1. SrIr₂P₂ (#154): GGA-PBEsol volume 18 Å³/atom
2. PtAl (P4/nmm): GGA-PBEsol volume 15 Å³/atom
3. In₃GaAl₂N₆ (#156), (0001) biaxial strain, ε = -2.4%: r²SCAN volume 13 Å³/atom
4. fluorite-type PtAl₂, -1.2% uniaxial deformation along [111]: rev-vdW-DF2 volume 17 Å³/atom; vs experiment: unstrained PtAl2 (Fm-3m): volume = 17.20 Å³/atom (diffraction)
5. Ag₃AsSe₄ (#215): PET-OMAD-S (machine-learned potential) volume 25 Å³/atom
6. Al₄NiZn₃ (#123): GGA-PBEsol volume 14 Å³/atom
7. GaBAl₄N₆ (#8): r²SCAN volume 10 Å³/atom
8. FeV (#221), (001) biaxial strain, ε = -1%: GGA-PBEsol volume 11 Å³/atom; vs experiment: unstrained FeV (Pm-3m): volume = 12.32 Å³/atom (diffraction)
9. KRbIn₂As₂O (#8): r2SCAN+rVV10 volume 26 Å³/atom
10. GeSi₂ (#74): rMS-RPBEl volume 21 Å³/atom
11. ordered InP₀.₂₅As₀.₅Sb₀.₂₅ (#115): MS1 volume 30 Å³/atom
12. ZnSnO₃ (#38): B3LYP volume 17 Å³/atom
13. Mg₂Hg₅Se₂Te₅ (#160): r²SCAN volume 33 Å³/atom
14. antiperovskite Ni₃ZnC: HSE volume 10 Å³/atom
15. wurtzite-kesterite Ag₂ZnSnS₄: r2SCAN+SOC volume 23 Å³/atom
16. Al2GeS (I-42d): r²SCAN volume 22 Å³/atom